First-principles data

When trigonal Al7 Ga1 N8 in P3m1 (at 3 GPa) is calculated with DFT-PBE, the volume is 10.6 Å³/atom. We ran SevenNet-l3i5 (machine-learned potential) on trigonal C5 Pt1 Si5 Sn1 in P3m1 and found that its volume is 12.6 Å³/atom. We ran AM05 on rutile SnO2 in P4_2/mnm and found that its shear modulus (Hill average) is 78.21 GPa, its Young's modulus (Hill average) is 204.2 GPa, its elastic constant C11 is 201.8 GPa, its elastic constant C12 is 151.9 GPa and its elastic constant C13 is 132.3 GPa. In the lab, it shows a shear modulus of 101.8 GPa (single crystal, average of measured elastic constants), a Young's modulus of 263 GPa (298 K), a C11 of 262 GPa (single crystal, ultrasonic pulse superposition), a C12 of 177.2 GPa (cassiterite (rutile structure), 298 K) and a C13 of 155.5 GPa (cassiterite (rutile structure), 298 K). When α-GeSe in Pnma is calculated with rev-vdW-DF2, the energy relative to the R3m structure is 14.06 meV/atom. When orthorhombic B1 Ga2 P3 in Imm2 (+3% biaxial strain in the (001) plane) is calculated with HSE06@PBE, the calculated band gap is 1.37 eV. We ran MACE-MPA-0 (machine-learned potential) on 4H-SiC in P63mc (started as P63mc (form 2)) and found that its energy relative to the P63mc (form 1) structure is 1.20 meV/atom. When monoclinic Ge4 Pd1 Pt3 in Pm (+2% uniaxial strain along [010]) is calculated with DFT-r2SCAN, the lattice constant a is 5.722 Å, the lattice constant b is 3.759 Å, the lattice constant c is 6.125 Å, the density is 12.38 g/cm³, the mean distance to the nearest neighbour is 2.484 Å and the shortest distance from Pd to its first shell of neighbours is 2.483 Å. When cubic Al1 Ga1 Ta6 in Pm-3 (on the lattice of Mo6GaAl) is calculated with DFT-PBEsol, the density of states within about 0.2 eV of the Fermi level is 1.112 states/eV per atom. When fluorite-type Al2Cu in Fm-3m (+1.5% biaxial strain in the (001) plane) is calculated with SCAN, the density of states within about 0.2 eV of the Fermi level is 0.271 states/eV per atom and the mean Fermi velocity is 11.77 10⁵ m/s. We ran HSEsol on rhombohedral As1 Fe3 O7 in R3m (spins alternating (0001) planes) and found that its largest spin moment on one atom is 4.146 μB. We ran DFT-PBEsol on rhombohedral Co3 Th1 in R-3m (+1% biaxial strain in the (0001) plane) and found that its density of states within about 0.4 eV of the Fermi level is 1.475 states/eV per atom, its spin polarisation near the Fermi level is -15.31 %, its largest spin moment on one atom is 0.588 μB, its energy relative to the unstrained cell is 2.724 meV/atom and its mean in-plane stress, positive in tension is 2.891 GPa. We ran revPBE+U on monoclinic Fe3 La2 Ru3 Si4 in P2/m and found that its density of states within about 0.4 eV of the Fermi level is 0.821 states/eV per atom, its spin polarisation near the Fermi level is -42.94 % and its largest spin moment on one atom is 1.442 μB. When trigonal Ge1 O8 Si3 in P3 (-1.5% uniaxial strain along [1-100]) is calculated with DFT-PBEsol, the lattice constant c is 8.770 Å, the density is 2.454 g/cm³, the mean distance to the nearest neighbour is 1.626 Å, the shortest distance from Ge to its first shell of neighbours is 1.719 Å and the longest distance from Ge to its first shell of neighbours is 1.738 Å. When a 2D sheet of Al2 S1 Se1 is calculated with DFT-r2SCAN (remark: without LO-TO splitting), the highest zone-center phonon is 480 cm-1. When Mg2EuCu9 in P63/mmc is calculated with PBE+U, the magnetic moment is 0.00 μB/atom. When trigonal La2 O6 Sc1 Y1 in P3m1 is calculated with DFT-PBE, the formation energy is -3.40 eV/atom. When rhombohedral Cl2 F3 Li5 in R-3m (at 3 GPa) is calculated with rev-vdW-DF2, the electron effective mass is 0.71 m_e. When a 2D sheet of B1 N1 (+3% biaxial strain in its plane) is calculated with DFT-r2SCAN, the lowest optical phonon at the zone centre (negative if imaginary) is 832.1 cm⁻¹. When WMo3Se2Te6 in Imm2 is calculated with rVV10, the calculated band gap is 0.71 eV. When GeSiCSn in P3m1 (+2.4% uniaxial strain along [0001]) is calculated with DFT-PBEsol, the density of states within about 0.2 eV of the Fermi level is 0.095 states/eV per atom, the energy relative to the unstrained cell is 7.294 meV/atom and the uniaxial stress, positive in tension is 5.173 GPa. When monoclinic In1 N4 Y3 in C2/c is calculated with DFT-r2SCAN, the energy relative to the C2/m order with 42% unlike pairs is -0.442 meV/atom. We ran DFT-PBEsol on orthorhombic Hf1 O6 Pb2 Ti1 in Amm2 (at 1.5 GPa) and found that its lattice constant a is 4.009 Å, its lattice constant b is 7.968 Å, its lattice constant c is 8.188 Å, its density is 9.355 g/cm³, its mean distance to the nearest neighbour is 2.042 Å and its shortest distance from O to its first shell of neighbours is 1.795 Å. We ran DFT-PBE on fluorite MgF2 in Fm-3m and found that its volume is 10.3 Å³/atom. As measured, MgF2 (P42/mnm) has a volume of 10.88 Å³/atom (diffraction). When cubic Ba1 O6 Sn1 Sr1 Ti1 in F-43m is calculated with HSE06+D3(BJ)-ATM, the calculated band gap is 4.98 eV.